DFT results

Task: estimate the SevenNet-l3i5 (machine-learned potential) result for ZnCdMgO3 (P-3m1) (under biaxial strain of -2% in the (11-20) plane).
Answer: volume per atom 10.9 Å3/atom

Q: What does DFT-PBE give for Zn5CdO6 (P3m1) (under 4 GPa)?
A: The volume per atom is 12.7 Å3/atom.

Task: estimate the PBE+D3 result for In2AlN3 (I-4m2).
Answer: volume per atom 14.0 Å3/atom

Q: What does MACE-MPA-0 (machine-learned potential) give for TiHfO2S2 (Cmmm)?
A: The volume per atom is 15.7 Å3/atom.

Task: estimate the PBE+D4 result for Al2PAs (P3m1).
Answer: volume per atom 21.5 Å3/atom

Task: estimate the DFT-PBEsol result for InAu3 (Cmmm).
Answer: volume per atom 18.5 Å3/atom
When InAu3 (Pmmn) is measured, the volume is 17.98 Å³/atom (diffraction).

Task: estimate the PET-OMat-S+D3(BJ) (machine-learned potential) result for MnCs2S2 (Ibam) (-0.75% uniaxial strain parallel to [001]).
Answer: volume per atom 32.2 Å3/atom
When unstrained MnCs2S2 (Ibam) is measured, the volume is 33.54 Å³/atom (diffraction).

Task: estimate the DFT (LDA) result for STO (P4/mbm).
Answer: volume per atom 11.5 Å3/atom
When SrTiO3 (Pm-3m) is measured, the volume is 11.85 Å³/atom (diffraction).

Task: estimate the MACE-MPA-0+D3(BJ) (machine-learned potential) result for delafossite TaAgN2 (R-3m).
Answer: volume per atom 13.5 Å3/atom

Task: estimate the SevenNet-l3i5 (machine-learned potential) result for AlCuCo (Pm) (under 2.5 GPa).
Answer: volume per atom 11.9 Å3/atom

Q: What does DFT-PBE give for Pd2TaScGe2 (R3m)?
A: The volume per atom is 18.7 Å3/atom.

Task: estimate the LAK result for GaScN2 (R-3m).
Answer: volume per atom 10.7 Å3/atom

Q: What does Stillinger-Weber (force field) give for zinc-blende cadmium selenide (F-43m) (under 2 GPa)?
A: The volume per atom is 26.7 Å3/atom.
In experiments on CdSe (P63mc) at ambient pressure, the volume is 28.05 Å³/atom (diffraction).

Task: estimate the GFN1-xTB (tight binding) result for Ag2ClBr (R-3m).
Answer: volume per atom 23.4 Å3/atom

Task: estimate the DFT-PBEsol result for Sn2Ni2CuAg3 (Pm) (-1% uniaxial strain parallel to [001]).
Answer: volume per atom 15.5 Å3/atom

Q: What does r2SCAN+D3(BJ) give for Mo3SnS8 (P-6m2) (+1% biaxial strain in the (0001) plane)?
A: The volume per atom is 19.3 Å3/atom.